First-principles data

Crystal	Symmetry	System	Functional	Remark	Result	observed
beta-iron monoboride	Pnma	-	HSE06 hybrid DFT	-	density of states within about 0.2 eV of the Fermi level 0.193 states/eV per atom; spin polarisation near the Fermi level -37.17 %; largest spin moment on one atom 3.060 μB	ordered moment 1.1 μB (for Fe, 4 K, magnetisation)
rhombohedral TiMoS₃Se	R3m	-	optB88-vdW	-	density of states within about 0.2 eV of the Fermi level 0.395 states/eV per atom	-
HfFeIr2Co2Ga2	P-4m2	-	DFT-LDA	-	density of states within about 0.2 eV of the Fermi level 0.472 states/eV per atom; spin polarisation near the Fermi level -37.80 %; largest spin moment on one atom 2.565 μB; magnetocrystalline anisotropy (positive for an easy axis) -0.067 meV/atom; magnetocrystalline anisotropy per volume (positive for an easy axis) -0.823 MJ/m³; orbital moment of the most magnetic element 0.088 μB	-
rhombohedral PbIrF₆	R-3	-	DFT (PBEsol)	-	density of states within about 0.2 eV of the Fermi level 0.865 states/eV per atom; spin polarisation near the Fermi level -92.10 %; largest spin moment on one atom 0.677 μB	-
tetragonal Pd₅ZnBi	P4/mmm	+3% biaxial strain in (001), no Poisson relaxation	DFT (PBEsol)	doubtful	density of states within about 0.2 eV of the Fermi level 0.631 states/eV per atom	-
hexagonal NiZn₂Al	P6₃/mmc	in the PtZn₂Al lattice	OFR2	-	density of states within about 0.2 eV of the Fermi level 0.275 states/eV per atom	-
trigonal Ga₂Bi₂Te₅	P-3m1	-	LAK	-	density of states within about 0.2 eV of the Fermi level 0.314 states/eV per atom	-
orthorhombic TiTaW₃	Fmm2	-	DFT (PBEsol)	-	density of states within about 0.2 eV of the Fermi level 0.852 states/eV per atom	-
L12 AuCu₃	-	under +3.6% shear between [001] and [110]	HSE06 hybrid DFT	-	density of states within about 0.2 eV of the Fermi level 0.230 states/eV per atom; mean Fermi velocity 11.07 10⁵ m/s	-
cubic TaMo₂	Fd-3m	-	rMS-RPBEl	-	density of states within about 0.2 eV of the Fermi level 1.034 states/eV per atom	-
MgAg6Al	P4/mmm	-	DFT (PBEsol)	-	density of states within about 0.2 eV of the Fermi level 0.292 states/eV per atom	-
In3P2Sb	I4/mmm	at 2 GPa	DFT-LDA	-	density of states within about 0.2 eV of the Fermi level 0.516 states/eV per atom	-
Zr6NO	R-3	-	HSE06 hybrid DFT	-	density of states within about 0.2 eV of the Fermi level 0.399 states/eV per atom	-
hexagonal TiFeGe	P6₃/mmc	-	SCAN+rVV10	-	density of states within about 0.2 eV of the Fermi level 0.756 states/eV per atom	-
orthorhombic PbSiCSn	Pmm2	-	DFT (PBEsol)	doubtful	density of states within about 0.2 eV of the Fermi level 0.319 states/eV per atom	-
TaCo2Al	Fm-3m	-	r2SCAN meta-GGA	-	density of states within about 0.2 eV of the Fermi level 0.200 states/eV per atom; mean Fermi velocity 4.908 10⁵ m/s; spin polarisation near the Fermi level 100 %; largest spin moment on one atom 1.155 μB	ordered moment 0.75 μB (for Co)
PtCuPTe2	Cmc21	-1% biaxial strain in the (100) plane	DFT (PBEsol)	-	density of states within about 0.2 eV of the Fermi level 0.217 states/eV per atom; energy relative to the unstrained cell 2.240 meV/atom; mean in-plane stress, positive in tension -1.696 GPa	-
hexagonal SRO	P6₃mc	at 10 GPa	vdW-DF3-opt2	-	density of states within about 0.2 eV of the Fermi level 0.681 states/eV per atom	-
orthorhombic Fe₂Pd₃Pt₂Ni	Amm2	-	SOGGA	-	density of states within about 0.2 eV of the Fermi level 1.046 states/eV per atom; spin polarisation near the Fermi level -36.97 %; largest spin moment on one atom 2.921 μB	-
cubic Mg₂Y₆N	Fm-3m	-0.8% biaxial strain parallel to (001)	DFT-LDA	-	density of states within about 0.2 eV of the Fermi level 1.240 states/eV per atom	-
rhombohedral VHfTaTe₆	R3	-	rev-vdW-DF2	-	density of states within about 0.2 eV of the Fermi level 0.531 states/eV per atom; spin polarisation near the Fermi level 18.18 %; largest spin moment on one atom 1.566 μB	-
rhombohedral Ca₂Rh₃Zn	R-3m	-	r2SCAN meta-GGA	-	density of states within about 0.2 eV of the Fermi level 0.768 states/eV per atom	-
orthorhombic In₂B₂As₃Sb	Fmm2	-	DFT-LDA	-	density of states within about 0.2 eV of the Fermi level 0.056 states/eV per atom	-
tetragonal molybdenum monoboride	-	-	DFT-LDA	-	density of states within about 0.2 eV of the Fermi level 0.334 states/eV per atom	-
ScAg3	P4/nmm	-	MS-B86bl	-	density of states within about 0.2 eV of the Fermi level 0.804 states/eV per atom	-
trigonal TiTaSTe₃	P3m1	in the ZrTaSTe₃ lattice	DFT-LDA	-	density of states within about 0.2 eV of the Fermi level 0.720 states/eV per atom	-
cubic Ta₃Fe	Pm-3n	-	r2SCAN+rVV10	-	density of states within about 0.2 eV of the Fermi level 0.681 states/eV per atom	-
tetragonal TiNiCo₂	P4/mmm	in the TiRhCo₂ lattice	LAK	doubtful	density of states within about 0.2 eV of the Fermi level 0.443 states/eV per atom; mean Fermi velocity 3.559 10⁵ m/s; spin polarisation near the Fermi level -83.96 %; largest spin moment on one atom 1.530 μB	-
tetragonal MnAu₄Cd₃	I4/mmm	in the MnAu₄Zn₃ lattice	r2SCAN meta-GGA	-	density of states within about 0.2 eV of the Fermi level 0.222 states/eV per atom; spin polarisation near the Fermi level 0.41 %; largest spin moment on one atom 3.972 μB	-
cubic Hf₆AlGaN	F-43m	-	DFT-LDA	-	density of states within about 0.2 eV of the Fermi level 0.889 states/eV per atom	-
trigonal Ta₃MoN₂	P3m1	-1.5% biaxial strain parallel to (0001)	HSE06 hybrid DFT	-	density of states within about 0.2 eV of the Fermi level 0.435 states/eV per atom; energy relative to the unstrained cell 6.279 meV/atom; mean in-plane stress, positive in tension -4.675 GPa	-
rhombohedral Nb₂Mn₃Co	R-3m	-	r2SCAN meta-GGA	-	density of states within about 0.2 eV of the Fermi level 0.990 states/eV per atom	-